Computed values

trigonal Te in P3221, neutral O interstitial, 27-atom cell, from the pure elements | rev-vdW-DF2 (remark: doubtful: the k-mesh, or the interpolation on it, may be too coarse) | formation energy: -0.65 eV
ordered W0.75Mo0.25Si2(010) in Cmmm, orthorhombic, slab thickness = 11.8 Å | DFT-LDA (remark: doubtful: it includes the strain energy of another functional's geometry) | specific surface energy: 2.77 J m-2
CuPt-ordered In0.5Ga0.5As(11-20), slab thickness = 6.3 Å | HSEsol | calculated energy band gap: 0.94 eV [measured: bulk In0.5Ga0.5As (alloy, F-43m): band gap 0.75 eV]
AgSe in F-43m, cubic, Li incorporated on the Ag sublattice, substituted fraction x = 1/16 | RPBE (remark: doubtful: it includes the strain energy of another functional's geometry) | ΔE_sub: -1.50 eV
HfZrSe2Te2 in P2/m, monoclinic, S incorporated on the Te sublattice, substituted fraction x = 1/8 | rVV10 | mean density of states in a window of roughly ±0.4 eV centred on EF: 0.215 states/eV per atom
HfZrTiN3 in P3m1, trigonal, (0001) biaxial strain, ε∥ = +3% | DFT (PBEsol) | lattice constant a: 3.230 Å | length of lattice vector c: 7.461 Å
chalcopyrite AgGaS2, neutral native Ag interstitial, relative to the pure elements, supercell of 32 atoms | SevenNet-0 (machine-learned potential) | formation energy: 1.24 eV
Ga2Al2As3P in Fmm2, orthorhombic | GFN1-xTB (tight binding) | E_mix (ref. GaAlP2 and GaAlAs2, both P-4m2): -18.52 meV/atom
2H-WSSe in P6_3mc, hexagonal, 2D slab, 1-layer | HSE06 hybrid DFT | calculated Eg (direct): 2.204 eV [measured: WSSe (alloy, P63/mmc): optical gap 1.77 eV (1 layer, micro-photoluminescence peak)]
NaAgO(110) in F-43m, cubic, slab thickness = 7.9 Å | DFT (PBE) (remark: doubtful: it includes the strain energy of another functional's geometry) | specific surface energy: 0.11 J m-2
ordered W0.5Mo0.5Te2 in Pmn2_1, orthorhombic, 2D slab, 1-layer | r2SCAN meta-GGA (remark: doubtful: it includes the strain energy of another functional's geometry) | E_f: -0.18 eV/atom
eta2-AlCu, Si incorporated on the Al sublattice (next to 6 Al and 6 Cu), substituted fraction x = 1/15 | DFT (PBEsol) | lattice constant a: 11.86 Å | length of lattice vector b: 4.042 Å | length of lattice vector c: 6.859 Å | mean distance between the dopant and its 12 nearest neighbours: 2.656 Å | volume change per atom: -0.523 %
θ-TaN in P-6m2, (11-20) surface, 8.9 Å film | WC | mean density of states in a window of roughly ±0.2 eV centred on EF: 0.520 states/eV per atom
TiMoCN in P3m1 | DFT (PBEsol) | lattice constant a: 2.905 Å | length of lattice vector c: 10.97 Å
alpha-quartz SiO2(0001), slab thickness = 7.3 Å | DFT (PBEsol) | electron affinity (EA): 4.92 eV [measured: SiO2 (amorphous): electron affinity 0.9 eV (300 K, approximate)]
SnGeSiN4 in P21/m | DFT-LDA | minimum optical phonon frequency ω_min at the Γ point (imaginary modes negative): 83.20 cm-1 | ε∞ (isotropic average): 5.098 | direction-averaged n(0): 2.258
TiTaC2 in R-3m, rhombohedral, vanadium incorporated on the Ti sublattice, substituted fraction x = 1/7 | DFT (PBE) (remark: doubtful: it includes the strain energy of another functional's geometry) | ΔE_sub: 1.22 eV
AgAl in P-6m2, hexagonal | DFT (PBE) | lattice constant a: 2.978 Å | length of lattice vector c: 4.408 Å | theoretical density: 6.614 g/cc | mean nearest-neighbour distance: 2.795 Å | average distance between Al and its 12 nearest neighbours: 2.887 Å
1T-PtSe2 in P-3m1, sheet, 1 layer | PBE+D3(BJ) | electron affinity (EA): 4.30 eV
SrCu2O3 in Cmmm, (100) surface, 3.9 Å film | WC (remark: doubtful: it includes the strain energy of another functional's geometry) | specific surface energy: 1.11 J m-2
ordered ZnS0.75Se0.25 in Pmm2, orthorhombic | TASK | electron effective mass: 0.22 m₀
Ti4CN in Cmmm, orthorhombic, neutral missing N atom, 24-atom supercell | DFT (PBE) | mean density of states in a window of roughly ±0.4 eV centred on EF: 0.684 states/eV per atom
Ti2GeO6 in C2, monoclinic | HSE06 hybrid DFT (remark: doubtful: it includes the strain energy of another functional's geometry) | E_mix (ref. GeO2 and TiO2, both P3121): -1.341 meV/atom
SrCaZn4P4 in C2/m, (010) surface, 8.0 Å film | HSE06@PBE | calculated Eg (direct): 2.039 eV
BiMoN3 in P4mm, tetragonal | DFT-LDA | average volume per atom: 13.7 Å^3/atom
ZnNi3O4 in R-3m, rhombohedral | mBJ | maximum site-projected spin moment: 1.725 Bohr magnetons
Si5Ge4Sn in Imm2 | PET-OMAD-S (machine-learned potential) | compression modulus: 72 GPa
delta-MoN in P6_3mc, hexagonal, Ti incorporated on the Mo sublattice (site 1 of 2), substituted fraction x = 1/16 | DFT (PBEsol) | mean density of states in a window of roughly ±0.4 eV centred on EF: 0.416 states/eV per atom
2H-MoS2 in P63/mmc, neutral S-on-Mo antisite, 24-atom cell, S-rich | PET-OMat-S (machine-learned potential) (remark: doubtful: it includes the strain energy of another functional's geometry) | formation energy: 3.48 eV
GaAl5P5As in Cm, S substituting for P (site 1 of 5), 20% S | DFT (PBE) | lattice constant a: 16.86 Å | length of lattice vector b: 3.946 Å | length of lattice vector c: 7.841 Å | mean distance between the dopant and its 4 nearest neighbours: 2.422 Å | volume change per atom: -0.811 %
YP2 in Pnma, orthorhombic | r2SCAN meta-GGA | E_f: -1.06 eV/atom
ordered Cd0.2Zn0.8Se(100) in I-4m2, tetragonal, slab thickness = 4.0 Å | DFT (PBEsol) | electron affinity (EA): 3.51 eV